First-principles data

| compound | space group | case | experimental value | method | remark | ω_max(Γ) [cm^-1] |
|---|---|---|---|---|---|---|
| tetragonal Zr2Ga | I4/mcm | - | - | PBEsol | without LO-TO splitting | 236 |
| tetragonal AgY2ScC | P4/mmm | - | - | PET-MAD-S 1.6 (machine-learned potential) | without LO-TO splitting | 472 |
| HfW | P4/nmm | - | - | SG4 | without LO-TO splitting | 185 |
| cubic LiYRhSb | F-43m | - | - | PET-MAD-S 1.6 (machine-learned potential) | without LO-TO splitting | 311 |
| cubic MgYAuGa | F-43m | - | - | PBEsol | without LO-TO splitting | 215 |
| BaCaZn2Si2 | P-3m1 | - | - | HSEsol | without LO-TO splitting | 304 |
| monoclinic ordered AgGaS1.5Se0.5 | C2 | - | - | HSE06 | doubtful: two programs disagree under PBEsol; without LO-TO splitting | 356 |
| Cu2Sb-type manganese aluminum germanide | P4/nmm | at 20 GPa | - | r2SCAN | without LO-TO splitting | 406 |
| YFe2Ga2C | P4/mmm | +1.5% biaxial strain in the (001) plane | - | HSE06 | without LO-TO splitting | 502 |
| calcium oxide | - | (110) in-plane biaxial strain of +2% | unstrained CaO (Fm-3m): highest zone-centre phonon 295 cm⁻¹ (infrared dielectric response) | PBEsol0 | without LO-TO splitting | 286 |
| rhombohedral In5N2P2As | R3m | (0001) in-plane biaxial strain of +2.4% | - | PET-MAD-S 1.6 (machine-learned potential) | without LO-TO splitting | 538 |
| orthorhombic ordered CsLi2P0.5Sb0.5 | Pmm2 | - | - | HSEsol+SOC | without LO-TO splitting | 462 |
| tetragonal KAuC2 | P4_2/mmc | - | KAuC2 (P4/mmm): highest zone-centre phonon 1997 cm⁻¹ (powder, Raman) | r2SCAN | without LO-TO splitting | 2049 |
| cubic Rb2NaZnF6 | Fm-3m | - | - | r2SCAN | without LO-TO splitting | 453 |
| trigonal InSiTe3 | P-31m | - | - | HSE06+D3 | without LO-TO splitting | 500 |
| Ti2CuAl3 | R-3m | - | - | EAM (force field) | doubtful: it relaxed to a cell whose proportions differ from the given one's by over 8%; without LO-TO splitting | 430 |
| TiIr5 | Cmmm | - | - | HSE03 | without LO-TO splitting | 267 |
| tetragonal Nb7Au | P4/mmm | - | - | PBEsol | without LO-TO splitting | 245 |
| cubic Mn2CoGe | F-43m | -3% biaxial strain in (001), no Poisson relaxation | - | PBEsol | without LO-TO splitting | 305 |
| rhombohedral LiSnAs | R-3m | (10-10) in-plane biaxial strain of -2% | - | PET-OMAD-S (machine-learned potential) | without LO-TO splitting | 353 |
| monoclinic Nb10SnPb | C2/m | uniaxial strain ε = -0.75% along [100] | - | PBEsol | without LO-TO splitting | 248 |
| SiGeO4 | P1 | -0.5% biaxial strain in the (100) plane | - | r2SCAN | without LO-TO splitting | 1118 |
| orthorhombic Mo2RhNi | Pmmm | - | - | r2SCAN | without LO-TO splitting | 243 |
| WMo2Se2Te4 | P3m1 | - | - | r2SCAN+rVV10 | without LO-TO splitting | 296 |